Calculated properties

karrooite (MgTi2O5), external pressure of 3 GPa; PBEsol; lattice parameter a: 3.707 angstrom; b lattice parameter: 9.652 angstrom; c-axis lattice parameter: 9.915 angstrom; mass density: 3.745 g/cm3; mean nearest-neighbor separation: 1.876 angstrom; smallest first-neighbour distance of oxygen: 1.797 angstrom; vs observed: MgTi2O5 (Cmcm): a = 3.745, b = 9.728, c = 9.99 Å (diffraction, on the paper's own axes); MgTi2O5 (Cmcm) at ambient pressure: density 3.58 g/cm³